Simulation summary

| Crystal | Space group | System | Functional | Result | measured |
|---|---|---|---|---|---|
| Mg3BiN | P63/mmc | temperature: 600, bands: hse06, carriers: holes, doping: 19 | derived from AMSET without the carriers' screening of phonons (r2SCAN's bands fitted to HSE06's, with spin-orbit coupling), and from the phonons' Boltzmann equation (r2SCAN+rVV10) | peak figure of merit with holes at 600 K for the lattice scaled from 300 K 0.19 | - |
| V2Mo2O11 | P-1 | - | r2SCAN+U with the gap of HSE06, with independent particles | film's extinction coefficient k at 248 nm 1.46; film's refractive index n at 248 nm 2.87 | - |
| HP-Bi2O3 | P31c | - | r2SCAN+rVV10 | energy of formation -1.3 eV per atom | Bi2O3 (P21/c): formation enthalpy -570.7 kJ/mol (298 K, Kubaschewski thermochemical tables) |
| Al4Rh2O9 | P-3c1 | - | r2SCAN | energy of formation -2.5 eV per atom | - |